Calculations on BiCd$_{2}$PSe$_{6}$ [Cmc2$_{1}$] with DFT (LDA) yield a theoretical smallest direct gap of 0.835 eV.

Calculations on SrZrN2 [I-42d] (at 4.5 GPa) with DFT-r2SCAN yield a volume of 16.9 Å³/atom.

Calculations on Hf2NiSi2 [C2/m] (-2.4% biaxial strain in the (001) plane) with DFT-r2SCAN yield a density of states within about 0.2 eV of the Fermi level of 0.475 states/eV per atom, an energy relative to the unstrained cell of 18.60 meV/atom and a mean in-plane stress, positive in tension of -8.513 GPa.

Calculations on titanium iridium nitride (Ti$_{3}$IrN) [Pm$\bar{3}$m] with AM05 yield a density of states within about 0.2 eV of the Fermi level of 0.777 states/eV per atom.

With HLE16, we obtain for the Sr-Mn-In compound SrMnIn$_{3}$ [Pm$\bar{3}$m] a magnetic moment of 0.00 μB/atom.

With r2SCAN+D3(BJ), we obtain for C$_{6}$HBr$_{2}$N$_{3}$O$_{6}$ [C2] a volume of 13.9 Å³/atom. Measurements on C6HBr2N3O6 (C2) find a volume of 14.61 Å³/atom (296 K, diffraction).

Calculations on Sr3Al3Si2NbO14 [P321] with DFT-PBEsol yield an elastic constant C33 of 203.4 GPa, an elastic constant C44 of 59.63 GPa, a Poisson's ratio (Hill average) of 0.284, a longitudinal speed of sound in a polycrystal of 6.475 km/s, a transverse speed of sound in a polycrystal of 3.558 km/s and an elastic Debye temperature of 506.3 K.

With HSE06+D3, we obtain for Ge$_{20}$H$_{46}$N$_{2}$O$_{2}$Zn$_{2}$ [P$\bar{1}$] a theoretical band gap of 3.85 eV.